1. LiBO2 (Pca21): r2SCAN meta-GGA V/N 7.2 A^3/atom; vs experiment: LiBO2 (P21/c): volume = 9.26 Å³/atom (diffraction)
2. Nb₂Mg₄O₉ (P-3c1), gap: HSE06, wavelength: 589, thickness: 500: r²SCAN with independent particles and HSE06's gap, where absorption reaches 1 per μm optical absorption edge taken at α = 1 μm⁻¹ 5.31 eV
3. SnPd₃O₅ (P1): r²SCAN+rVV10 V/N 13.9 A^3/atom
4. lithium iron fluorosulfate (LiFe(SO₄)F) (P-1): r²SCAN+U maximum local magnetic moment 3.48 Bohr magnetons, magnetization 0.00 T, energy gain of the FM state over the most stable alternative spin configuration -4 meV per magnetic atom
5. Rh₂GeS₅ (P-6m2): r²SCAN+rVV10 calculated energy band gap 0.00 eV
6. AlLiB₄C₄ (C2/m): derived from diffusion Monte Carlo on cohesion (with LDA's fixed nodes) and from the RPA on formation and cohesion (on r²SCAN's orbitals) amount by which the random phase approximation underestimates the cohesive energy 0.40 eV atom⁻¹
7. In2B (Immm): r2SCAN meta-GGA calculated energy band gap 0.00 eV
8. In₂TiC (P4/nmm): r2SCAN meta-GGA calculated energy band gap 0.00 eV
9. Nb₂SiO₇ (P-1): r2SCAN meta-GGA V/N 12.8 A^3/atom
10. Ga₇Fe₂₁O₄₀ (C2): r²SCAN+U calculated E_g (direct) 0.73 eV
11. Be₁₁Fe₆Ce₂ (R-3m): r2SCAN meta-GGA bulk modulus 104 GPa
12. WNiCu₂O₅ (C2/m): r²SCAN+U (remark: the magnetic order is undecided) maximum local magnetic moment 1.67 Bohr magnetons, magnetization 0.00 T, energy gain of the FM state over the most stable alternative spin configuration 0.0 meV per magnetic atom